Simulation summary

crystal & symmetry & case & measured & method & remark & result \\
\hline
1T-platinum disulphide & - & - & - & r²SCANh & - & maximum phonon frequency at Γ with the non-analytical term correction 347 cm⁻¹ \\
USi$_{3}$ (uranium trisilicide) & Pm$\bar{3}$m & - & volume = 16.36 Å³/atom (diffraction) & LDA & - & average volume per atom 15.6 Å³/atom \\
B33 PtZr & - & - & PtZr (Pm-3m): volume = 18.13 Å³/atom (diffraction) & LAK & - & average volume per atom 19.8 Å³/atom \\
GaPd$_{2}$ & Pnma & - & volume = 14.43 Å³/atom (295 K, diffraction) & r²SCAN0 & - & average volume per atom 14.4 Å³/atom \\
ErPO4 & I41/amd & - & volume = 11.73 Å³/atom (diffraction) & optB88-vdW & - & average volume per atom 11.8 Å³/atom \\
alpha-TeO2 & P41212 & - & a = 4.812, c = 7.616 Å (diffraction) & BLYP & - & lattice parameter a 5.152 Å; unit-cell parameter c 7.812 Å \\
RbAuCl$_{4}$ (rubidium tetrachloroaurate(III)) & C2/c & geometry: r2SCAN-rVV10 & - & an optimally tuned hybrid with spin-orbit coupling & - & theoretical minimum direct band gap 4.65 eV \\
epsilon-FeSi & P213 & - & - & r²SCAN0 & - & average volume per atom 11.5 Å³/atom \\
hcp elemental magnesium & - & - & highest zone-centre phonon = 7.23 THz, or 241 cm⁻¹ (hcp, 290 K, Γ3+ mode, from force-constant fit to measured phonon data) & revTPSS & without LO-TO splitting & highest Γ-point phonon frequency 252 cm⁻¹ \\
CrPdO$_{2}$ delafossite & - & - & a = 2.923, c = 18.093 Å (delafossite, 300 K, hexagonal setting, synchrotron X-ray powder diffraction) & HSEsol & - & lattice parameter a 2.901 Å; unit-cell parameter c 17.850 Å \\
Ta$_{2}$Ba$_{3}$Se$_{9}$ & P2$_{1}$/c & - & - & r²SCAN0 & - & enthalpy of formation -1.60 eV atom⁻¹ \\
Mn$_{2}$SrAs$_{2}$ & P$\bar{3}$m1 & - & ordered moment = 3.6 μB (trigonal CaAl2Si2-type, for Mn, neutron diffraction) & PBE0 & - & Mn spin magnetic moment m$_{s}$ 4.33 μB \\
D022 Pt$_{3}$V & - & - & saturation moment per atom = 0.025 μB (4.2 K, high-field magnetization to 150 kOe) & AM05 & - & magnetic moment 0.00 μ_B/atom \\
CrF$_{2}$ (chromous fluoride) & P2$_{1}$/c & - & ordered moment = 3.96 μB (for Cr, 4.2 K) & GGA-PBEsol & - & Cr spin magnetic moment m$_{s}$ 2.95 μB \\
hexagonal dipalladium silicide & - & - & volume = 13.94 Å³/atom (diffraction) & OFR2 & - & average volume per atom 14.0 Å³/atom \\
AuHf$_{2}$ & I4/mmm & - & volume = 20.19 Å³/atom (diffraction) & r²SCAN & - & average volume per atom 20.2 Å³/atom \\
Ag$_{2}$KSbS$_{3}$ & P$\bar{1}$ & structure from r2SCAN relaxation & - & evGW0 & - & theoretical minimum direct band gap 3.01 eV \\
CuCsS$_{6}$ & P$\bar{1}$ & - & volume = 25.24 Å³/atom (diffraction) & optB86b-vdW & - & average volume per atom 24.8 Å³/atom \\
ICl (iodine(I) chloride) & P2$_{1}$/c & - & formation enthalpy = -35 kJ/mol (monoclinic) & r²SCAN+D3 & - & enthalpy of formation -0.24 eV atom⁻¹ \\
Bi2Mo3O12 & P21/c & - & - & r²SCANh & - & enthalpy of formation -1.87 eV atom⁻¹ \\
iron pyrite (FeS$_{2}$) & - & - & static permittivity = 26.31 (infrared reflectivity oscillator fit) & r²SCAN+D3 & - & static relative permittivity 18.6 \\
orthorhombic CaCl2 & Pnnm & - & band gap = 10.5 eV (single crystal, XPS and quantum yield) & vdW-DF2 & - & theoretical band-gap energy 5.29 eV \\
ZrSiS & P4/nmm & - & - & HSE06 & - & elastic stiffness c33 238 GPa; elastic stiffness c44 95.1 GPa; elastic stiffness c66 135 GPa \\
RhSb$_{3}$ (rhodium triantimonide) & Im$\bar{3}$ & - & formation enthalpy = -0.3503 eV/atom (powder, high-temperature direct synthesis calorimetry) & HSEsol & - & enthalpy of formation -0.58 eV atom⁻¹ \\